First-principles data

crystal & space group & system & method & remark & result & experiment \\
\hline
rhombohedral CoCuAl$_2$ & R3m, rhombohedral & +2% biaxial strain in the (10-10) plane & DFT-PBE & - & N(E) within ~0.2 eV of E$_F$ 0.764 states/eV per atom; average band velocity magnitude at E$_F$ 3.112 10⁵ m/s; electron spin polarization in an energy window around E$_F$ -47.97 %; largest on-site spin moment 1.131 μ_B; ΔE vs. the undeformed cell 5.096 meV/atom; ⟨σ$_∥$⟩ (tension positive) 3.124 GPa & - \\
trigonal W$_2$Se$_3$Te & P3m1, trigonal & P3m1 order with 24% unlike pairs & rev-vdW-DF2 & - & calculated energy band gap 0.72 eV & - \\
t-HfO$_2$ & - & - & DFT-PBE & doubtful & frequency of the lowest Γ-point optical mode (negative values denote imaginary frequencies) 41.58 cm^-1 & - \\
cubic BN & - & +1% biaxial strain in the (001) plane & DFT-PBE & - & static ε$_r$ 7.0 & unstrained BN (cubic, F-43m): static permittivity 7.1 (300 K, IR reflectivity) \\
rock-salt ScN & - & +3% biaxial strain in the (111) plane & DFT (r2SCAN) & - & calculated energy band gap 0.24 eV & unstrained ScN (Fm-3m): band gap 0.9 eV \\
hexagonal TiCu & P$\bar{6}$m2, hexagonal & - & DFT (LDA) & - & E$_{form}$ 0.08 eV atom⁻¹ & TiCu (P4/nmm): formation enthalpy -22.25 kJ/mol (calorimetry) \\
hexagonal SrLiSn & P6$_3$/mmc, hexagonal & - & DFT-PBEsol & - & ρ 4.320 g cm⁻³; average nearest-neighbor distance 3.085 angstrom; unit-cell edge length a 5.057 angstrom; cell parameter along the c axis 14.80 angstrom; mean bond length between the Li site and its 7 nearest neighbours 3.222 angstrom & - \\
rutile IrO$_2$ & - & - & DFT-PBEsol & - & N(E) within ~0.2 eV of E$_F$ 0.467 states/eV per atom & - \\
tetragonal SrTiO$_3$ & P4/mbm, tetragonal & - & GW (G0W0@PBE) & - & calculated minimum direct energy gap 3.387 eV & SrTiO3 (cubic perovskite, Pm-3m): smallest direct gap 3.75 eV (Γ-Γ) \\
trigonal Hf$_2$GeSn & P3m1, trigonal & - & PET-OMat-S (machine-learned potential) & - & frequency of the lowest Γ-point optical mode (negative values denote imaginary frequencies) 46.74 cm^-1 & - \\
orthorhombic Sr$_2$ZrHfO$_6$ & Amm2, orthorhombic & - & DFT-PBE & - & E$_{form}$ -3.33 eV atom⁻¹ & - \\
alpha-MoSi2 & I4/mmm & - & DFT-PBEsol & - & frequency of the lowest Γ-point optical mode (negative values denote imaginary frequencies) 277.9 cm^-1 & - \\
trigonal MgZnO$_2$ & P3m1, trigonal & +1.5% uniaxial strain along [0001] & DFT-PBEsol & - & average Poisson strain -0.465 % & - \\
trigonal CoAl$_2$ & P$\bar{3}$m1, trigonal & - & DFT (r2SCAN) & - & magnetization M 0.27 μ_B/atom & - \\
orthorhombic AlB$_3$N$_4$ & Imm2, orthorhombic & at 1 GPa & optB88-vdW & - & calculated energy band gap 2.52 eV & - \\
rhombohedral Sc$_5$Al$_2$N$_7$ & R$\bar{3}$m, rhombohedral & - & PET-OMat-S (machine-learned potential) & - & atomic volume 10.6 A^3/atom & - \\